When TmFeO3 (Pnma) is measured, the volume is 11.10 Å³/atom (diffraction). According to PBE+U, TmFeO3 [Cc] has a cell volume per atom of 12.4 A^3/atom.
According to DFT (PBEsol), NbVN2 [Pmm2] (-1.5% [100] uniaxial strain) has a cell volume per atom of 9.5 A^3/atom.